First-principles data

PET-MAD-S 1.6 (machine-learned potential) gives Mg3Hg3Se2Te4 (P3m1) (on the lattice of Cd3Hg3Se2Te4) a bulk modulus of 36 GPa. DFT (PBE) gives Al₃PAs₂ (P3m1, No. 156) a bulk modulus of 72 GPa. PET-OMat-S (machine-learned potential) predicts that Sn2CGe (P3m1) has a bulk modulus of 62 GPa. PET-OMAD-S (machine-learned potential) gives Ga₅As₄Sb (I4̄m2, No. 119) a bulk modulus of 59 GPa. MACE-MPA-0 (machine-learned potential) predicts that ZrHfN (Pmn2₁, No. 31) has a bulk modulus of 176 GPa. MACE-MPA-0 (machine-learned potential) predicts that TaSi₅C₆ (Pm, No. 6) has a bulk modulus of 193 GPa. r2SCAN+D3(BJ) gives Al₂TeSe (R3m, No. 160) a bulk modulus of 27 GPa. PET-OMat-S (machine-learned potential) gives Ge (Cmcm, No. 63) a bulk modulus of 47 GPa. In experiments on Ge (diamond, Fd-3m), the bulk modulus is 77.2 GPa (298 K). DFT-LDA gives TlGaS₂ (I4/mcm, No. 140) a bulk modulus of 43 GPa. GFN1-xTB (tight binding) predicts that Cu₃Cl₂Br (Immm, No. 71) has a bulk modulus of 78 GPa. DFT (PBE) gives NbN (Fm3̄m, No. 225) a bulk modulus of 310 GPa. In experiments on it, the bulk modulus is 348 GPa. EAM (force field) gives W3Ni2 (I4/mmm) (remark: doubtful: it relaxed to a cell whose proportions differ from the given one's by over 8%) a bulk modulus of 210 GPa. SevenNet-l3i5 (machine-learned potential) predicts that hexagonal TiB₂ has a bulk modulus of 252 GPa. Experimentally, TiB2 (P6/mmm) has a bulk modulus of 256 GPa (hexagonal, from single-crystal elastic constants). PET-OMat-S (machine-learned potential) gives Co₄SiGe₃ (Pm, No. 6) a bulk modulus of 157 GPa. MACE-MPA-0 (machine-learned potential) gives MoOs₂Al (Fm3̄m, No. 225) a bulk modulus of 364 GPa. SevenNet-0 (machine-learned potential) gives AuPb₂Si₂ (Aea2, No. 41) a bulk modulus of 67 GPa. SevenNet-0 (machine-learned potential) gives TaNb₅N₆ (P6̄m2, No. 187) a bulk modulus of 310 GPa. DFT (PBE) gives pyrite-type NiAs₂ (Pa3̄, No. 205) a bulk modulus of 116 GPa. PET-OMat-S+D3(BJ) (machine-learned potential) predicts that Al₄Te₂SeS (P3m1, No. 156) has a bulk modulus of 28 GPa. DFT (PBEsol) predicts that Ta4C3Si (P63/mmc) has a bulk modulus of 282 GPa. DFT (PBE) predicts that ZrGe (Fm3̄m, No. 225) has a bulk modulus of 110 GPa. DFT (PBE) predicts that Al₂PSb (P4̄m2, No. 115) has a bulk modulus of 63 GPa. DFT (PBE) predicts that B2 MgAg has a bulk modulus of 64 GPa. In experiments on it, the bulk modulus is 68.6 GPa (beta', single crystal, 77 K, from single-crystal elastic constants). rigid-ion Morse (force field) gives MgTiO3 (Pm-3m) a bulk modulus of 172 GPa. In the lab, MgTiO3 (R-3) shows a bulk modulus of 161 GPa (single crystal, high-pressure single-crystal X-ray diffraction).